The (001) surface of carbon (C) (space group Ia-3) (6.7-Å-thick slab passivated with hydrogen) was studied in PBE0@PBE, where its theoretical smallest direct gap equals 4.118 eV. In experiments on bulk C (diamond, Fd-3m), the smallest direct gap is 7.3 eV (Γ25'v to Γ15c).

Within r2SCAN+rVV10, LiNbO3-type GaFeO3 (space group R3c) (remark: not the ground state; doubtful: it includes the strain energy of another functional's geometry) is found to have an energy of formation of -1.89 eV per atom.

Within r2SCAN meta-GGA, the (100) surface of alpha-cristobalite silicon(IV) oxide (5.0-Å-thick slab) is found to have an electron affinity of 2.55 eV. Experiment gives SiO2 (amorphous) an electron affinity of 0.9 eV (300 K, approximate).

Within HSE06@PBE, the (11-20) surface of NaAgClBr (space group R3m) (8.1-Å-thick slab) is found to have an electron affinity of 2.89 eV.

Within SevenNet-l3i5 (machine-learned potential), SnSiO4 (space group C2) is found to have an energy of formation of -2.02 eV per atom.

Within r2SCAN meta-GGA, the (001) surface of rock-salt GeC (space group Fm-3m) (19.5 Å film) is found to have a mean distance to the nearest neighbour of 2.141 Å, a distance between the film's outermost nuclei of 17.32 Å and a shortest distance between two atoms of 2.119 Å.

A film with its surfaces parallel to the (10-10) planes of TiCrSb2 (~14 Å thick, outermost Sb replaced by P) was studied in DFT-LDA, where its work function equals 4.77 eV.

Y-site Hf in YScInN3 (space group Imm2) (1/5 substitution) was studied in GGA-PBEsol, where its substitution energy equals -0.09 eV.

The (10-10) surface of HfZr2N3 (space group P-3m1) (8.3-Å-thick slab) was studied in PET-OMat-S (machine-learned potential), where its surface energy equals 2.29 J/m².

Al6GaBAs8 (space group P3m1) was studied in GGA-PBEsol (remark: doubtful: the cell and its end members may not have kept one structure), where its energy of mixing from Al3GaAs4 and Al3BAs4 in the P3m1 structure equals 9.394 meV/atom.

Within GGA-PBE, B2 CoFe is found to have a volume of 11.5 Å³ per atom. In experiments on it, the volume is 11.66 Å³/atom (diffraction).

Within DFT-LDA, the (11-20) surface of Si3CGe2 (space group P3m1) (3.6 Å film) is found to have a mean distance to the nearest neighbour of 2.066 Å, a distance between the film's outermost nuclei of 2.774 Å and a shortest distance between two atoms of 1.792 Å.

S-site N in cubic zirconium oxide sulfide (1/8 substitution) was studied in GGA-PBEsol, where its net spin moment of the cell equals 1 μB and its largest spin moment on one atom equals 0.518 μB.

Within HSE06@PBE, a film with its surfaces parallel to the (001) planes of hafnium zirconate (HfZrO4) (t_film ≈ 8 Å, surface ∥ parent {101}_tet) is found to have a theoretical smallest direct gap of 5.136 eV.

Within GGA-PBE, NaGeN (space group P6_3mc) is found to have a theoretical smallest direct gap of 1.799 eV.

Within PBE+rVV10L, Sb substituting for Si (next to 1 Mo, 5 Pt and 2 Si) in MoPt2Si3 (space group Pmc21) (1 in 12) (remark: doubtful: it includes the strain energy of another functional's geometry) is found to have a substitution energy of 1.53 eV.

The (001) surface of bcc elemental iron (space group Im-3m) (4.2-Å-thick slab) was studied in GGA-PBEsol, where its density of states within about 0.2 eV of the Fermi level equals 1.244 states/eV per atom, its spin polarisation near the Fermi level equals -70.15 % and its largest spin moment on one atom equals 2.917 μB.

AgCoAl (space group I4mm) was studied in GGA-PBEsol, where its volume equals 13.4 Å³ per atom.

Within GGA-PBEsol, the (11-20) surface of WC-type NbN (space group P-6m2) (8.8 Å film) is found to have a mean distance to the nearest neighbour of 2.142 Å, a distance between the film's outermost nuclei of 7.152 Å and a shortest distance between two atoms of 2.045 Å.

Within GGA-PBEsol, the (100) surface of In2GaAs2Sb (space group Imm2) (8.8 Å film) is found to have an ionization potential of 4.87 eV.

Within rev-vdW-DF2, Mo-site Cr (next to 6 Te) in Mo2SeTe3 (space group P3m1) ((0001)-oriented, in-plane biaxial strain of -2.25%, 1 of 8 sites doped) (remark: doubtful) is found to have a theoretical widest gap near the Fermi level of 0.485 eV and a theoretical gap between filled and empty levels of 0.485 eV.

Within DFT-LDA, Co-site Fe (next to 6 Co, 6 Ge and 1 Si) in Co4SiGe3 (space group R3) (-1% (0001) biaxial strain ({111} of the parent cubic lattice), 25% Fe-doped) is found to have a theoretical gap between filled and empty levels of 0.000 eV.

The (11-20) surface of Zn2SeTe (space group R3m) (6.2-Å-thick slab) was studied in DFT-LDA, where its surface energy equals 0.50 J/m².

Within GGA-PBEsol, V substituting for W (site 2 of 4) in W2S3Se (space group P3m1) (25% V) (remark: doubtful: the moment doesn't fit the electron count, so bands are partly filled on this k-mesh) is found to have a net spin moment of the cell of 0.819 μB and a largest spin moment on one atom of 0.665 μB.

A neutral Sn-on-Mg antisite in Mg3Sn (space group Pm-3m) (32-atom cell, Sn-rich) was studied in DFT-LDA (remark: doubtful), where its defect formation energy equals -0.27 eV.

Within GGA-PBEsol, the (10-10) surface of α-trilithium nitride (12.5-Å-thick slab) is found to have a theoretical smallest direct gap of 1.134 eV.

Within r2SCAN meta-GGA, Si-site Al (site 3 of 5) in PbSi5C6 (space group P3m1) (1/15 substitution) is found to have a theoretical widest gap near the Fermi level of 0.738 eV and a theoretical gap between filled and empty levels of 0.000 eV.

cadmium silicon diarsenide (CdSiAs2) (space group R3m) was studied in GGA-PBE, where its lattice constant a equals 4.161 Å, its lattice constant c equals 20.59 Å, its density equals 4.686 g/cm³, its mean distance to the nearest neighbour equals 2.439 Å and its shortest distance between two atoms equals 2.304 Å. When CdSiAs2 (chalcopyrite, I-42d) is measured, the density is 5.12 g/cm³ (X-ray density, X-ray diffraction).

NaYSe2 (space group R-3m) was studied in r2SCAN meta-GGA, where its volume equals 25.6 Å³ per atom.

Within r2SCAN+D3(BJ), Ta-site Nb (site 2 of 2) in HfZrTa2Te8 (space group P2/m) (1/4 substitution) is found to have a substitution energy of -0.36 eV.

Ag3Cu3In2 (space group Pmm2) was studied in optB88-vdW, where its volume equals 17.5 Å³ per atom.

Na-site Ca in sodium acid fluoride (NaHF2) (space group I4/mcm) (1/8 substitution) was studied in BLYP+D3, where its substitution energy equals 0.16 eV.